Computed values

Compound & Symmetry & Case & Theory & Result & expt. \\
\hline
CrRhSbO6 & P4_2nm, #102 & - & r2SCAN+U & energy of formation -1.66 eV per atom & - \\
NdH(BH4)2 & Cm, #8 & - & r2SCAN meta-GGA & density 2.31 g/cm³; energy above competing phases 41 meV/atom & - \\
AcNiSn & Pnma & no spin & r2SCAN meta-GGA & volume 24.3 Å³ per atom & - \\
VBO4 & I-4, #82 & - & HSE06 hybrid DFT & calculated band gap 4.55 eV & - \\
Mg3TeO6 & R3 & - & r2SCAN meta-GGA & density 4.65 g/cm³; energy above competing phases 10 meV/atom; cohesive energy 4.77 eV/atom & Mg3TeO6 (rhombohedral Mg3TeO6 type, R-3): density 4.47 g/cm³ (X-ray density) \\
Na2TiO2S & C2/c, #15 & - & HSE06 hybrid DFT & calculated least direct gap 3.89 eV & - \\
Ti2CO & Fd-3m, #227 & - & r2SCAN meta-GGA & energy of formation -1.96 eV per atom & - \\
LuCuGe & P6_3mc, #186 & spin-paired calculation & r2SCAN meta-GGA & volume 17.6 Å³ per atom & - \\
nickel titanium oxide & P1, #1 & - & r2SCAN+U & largest atomic moment 1.67 μB; magnetisation 0.15 T; lead of parallel spins over the best other order -17.1 meV per magnetic atom & NiTiO3 (R-3): ordered moment 2.3 μB (for Ni, neutron diffraction); NiTiO3 (R-3): saturation moment per atom 0.446 μB (in a saturating field, 1.5 K, pulsed-field magnetisation) \\
Rb2Mn5O8 & C2, #5 & - & r2SCAN meta-GGA & density 4.05 g/cm³; cohesive energy 4.66 eV/atom & - \\
MnV2O4 & I4_1/a, #88 & - & r2SCAN+U & largest atomic moment 4.02 μB; magnetisation 0.15 T; lead of parallel spins over the best other order -27 meV per magnetic atom & MnV2O4 (spinel, Fd-3m): saturation moment per atom 0.293 μB (4 K) \\
fcc gadolinium(III) hydride & - & - & r2SCAN meta-GGA & energy of formation -0.62 eV per atom & - \\
NaSbSe2 & P-1, #2 & - & DD-r2SCANH with spin-orbit coupling & calculated band gap 1.45 eV & NaSbSe2 (Fm-3m): band gap 1.3 eV (298 K, approximate) \\
UPS & P4/nmm & - & DFT-LDA & volume 17.4 Å³ per atom & volume 19.34 Å³/atom (diffraction) \\
Ta5Si2B & Ima2, #46 & - & DFT (PBE) & energy of formation -0.65 eV per atom & - \\
K3As7 & R3m & - & HSE06 hybrid DFT & calculated band gap 1.60 eV & - \\
Y12Os2Cu2Ag3 & Immm, #71 & - & r2SCAN meta-GGA & density 6.41 g/cm³; energy above competing phases 79 meV/atom; cohesive energy 4.49 eV/atom; states at Fermi level 0.97 per eV per atom & - \\
EuPdGe & Pnma, #62 & - & r2SCAN meta-GGA & energy of formation -0.82 eV per atom & - \\
KAg(IO3)2 & P-1, #2 & - & r2SCAN meta-GGA & calculated band gap 3.28 eV & - \\
CoNiBe2 & P4/mmm, #123 & - & DFT (PBE) & volume 8.8 Å³ per atom & - \\
AcB6 & Pm-3m & no spin & DFT (PBE) & energy of formation -0.54 eV per atom & - \\
MnGaP2 & I-42d, #122 & - & r2SCAN meta-GGA & calculated band gap 0.00 eV & - \\
Rb2NaCrF5 & P4/mmm, #123 & - & r2SCAN+U & largest atomic moment 2.88 μB; magnetisation 0.00 T; lead of parallel spins over the best other order -33 meV per magnetic atom & - \\
VPO3 & P-31c, #163 & - & r2SCAN+U & energy of formation -2.32 eV per atom & - \\
SrVHO2 & P4/mmm & - & r2SCAN fit to orders & magnon bandwidth by the fit to orders 179 meV; Curie-Weiss temperature by the fit to orders -551 K; magnon speed by the fit to orders 67.5 km/s & - \\
Y3Pt5Al4Si2 & Immm, #71 & - & r2SCAN meta-GGA & calculated band gap 0.00 eV & - \\
potassium orthostannate & P-1, #2 & - & DFT (PBE) & energy of formation -1.51 eV per atom & - \\
Cs2Zn3Se4 & Ibam, #72 & - & DFT (PBE) & energy of formation -0.93 eV per atom & - \\
B2 VMn & - & - & DFT (PBE) & volume 11.8 Å³ per atom & volume 12.19 Å³/atom (diffraction) \\
double perovskite Ba2MnReO6 & - & - & r2SCAN meta-GGA & density 7.47 g/cm³; energy above competing phases -11 meV/atom; cohesive energy 5.70 eV/atom; states at Fermi level 0.31 per eV per atom & - \\
YAg2 & I4/mmm & - & r2SCAN meta-GGA & net moment 0.00 μB per atom & - \\
SnP7 & R-3, #148 & - & an optimally tuned hybrid (PBE-based) & tuned share of exact exchange at short range 20.5 %; spread of the Wannier function that it's tuned on 7.73 Å² & - \\